monoclinic ThCs2IBr5 (#8)
functional: PET-OMat-S (machine-learned potential)
highest Γ-point phonon frequency of the simulation cell: 176.4 cm⁻¹
mixing energy relative to Cs2ThI6 and Cs2ThBr6 in the P-3m1 structure: 2.055 meV per atom

B2 PdMn, +2% equibiaxial strain in (110), other strain components zero
functional: PET-OMat-S (machine-learned potential)
remark: not the ground state
min. optical phonon freq. at Γ (imag. as negative): 168.1 cm⁻¹

rhombohedral Al2InScN4 (#166)
functional: AM05
formation energy from the elements: -0.95 eV atom⁻¹

orthorhombic AlYO3 (#26)
functional: r²SCAN
mean atomic volume: 10.9 Å³/atom
expt.: AlYO3 (P63/mmc): volume = 12.34 Å³/atom (diffraction)

tetragonal Ca2SeH2 (#139)
functional: GGA-PBEsol
mean atomic volume: 16.2 Å³/atom

Nb4GaGeC2 (P-6m2)
functional: SG4
formation energy from the elements: -0.65 eV atom⁻¹

tetragonal Al2CuSbSe2 (#119)
functional: PET-OMAD-S (machine-learned potential)
C44: 33.28 GPa
Voigt-Reuss-Hill Poisson ratio ν_VRH: 0.329
longitudinal wave speed c_L in a polycrystal: 4.524 km/s
transverse wave speed c_T in a polycrystalline solid: 2.286 km/s
θ_D from the mean sound velocity: 265.6 K

monoclinic As2Se3 (#12), under uniaxial strain of -0.5% in the [010] direction
functional: PBE0
calculated smallest valence-to-conduction band gap at the same k-point: 1.695 eV
expt.: unstrained As2Se3 (phase not stated): smallest direct gap = 2.2 eV (single crystal, optical absorption and photoconduction)

monoclinic Ru3YLa2Si6 (#12)
functional: HSE
calculated band gap: 0.00 eV

tetragonal Sc2B3N5 (#119), external pressure of 2 GPa
functional: GGA-PBEsol
mean atomic volume: 8.5 Å³/atom

CsNa2SbSeS3 (Cm)
functional: evGW@r2SCAN
calculated smallest valence-to-conduction band gap at the same k-point: 4.809 eV

rock-salt GaP (#225)
functional: HISS
calculated band gap: 0.00 eV
expt.: GaP (F-43m): band gap = 2.26 eV (300 K)

Mg2Zr2Hg (I4/mmm)
functional: HSE12
calculated band gap: 0.00 eV

monoclinic Zr3SnS8 (#12)
functional: rVV10
formation energy from the elements: -1.37 eV atom⁻¹

Ti2ZnN (Cmcm)
functional: WC
calculated band gap: 0.00 eV

tetragonal PtLaGe3 (#107)
functional: HSE12s
N(E) within ~0.2 eV of E_F: 0.201 states/eV per atom
Hill-averaged shear modulus G_H: 45.46 GPa
Young's modulus (Voigt–Reuss–Hill average): 119.6 GPa
C11: 155.6 GPa
C12: 96.33 GPa
C13: 74.24 GPa

Al5As2Sb3 (I-4m2)
functional: MS0
conduction-band effective mass: 0.21 m_0

tetragonal Zn2CdMgSe4 (#111)
functional: GGA-PBEsol
remark: doubtful
static k value: 9.7

orthorhombic In5Ge (#65)
functional: HSE
remark: doubtful: it relaxed to a cell whose proportions differ from the given one's by over 8%
N(E) within ~0.2 eV of E_F: 0.409 states/eV per atom

monoclinic Al2GaInSb2As2 (#8)
functional: PET-MAD-S 1.6 (machine-learned potential)
min. optical phonon freq. at Γ (imag. as negative): 40.94 cm⁻¹

Mo3STe5 (P3m1)
functional: vdW-DF3-opt2
mean atomic volume: 24.1 Å³/atom

chalcopyrite CuGaTe2 (I-42d), +2% uniaxial strain along [100]
functional: GGA-PBEsol
calculated band gap: 0.29 eV
expt.: unstrained CuGaTe2 (chalcopyrite, I-42d): band gap = 1.18 eV

tetragonal Al5PtCd (#123)
functional: MACE-MPA-0 (machine-learned potential)
C11: 138.1 GPa
C12: 55.34 GPa
C13: 67.63 GPa
C33: 123.0 GPa
C44: -1.98 GPa

CsCl-type RuSi, -3.6% [111] uniaxial strain, lateral dimensions fixed
functional: GGA-PBEsol
min. optical phonon freq. at Γ (imag. as negative): 241.1 cm⁻¹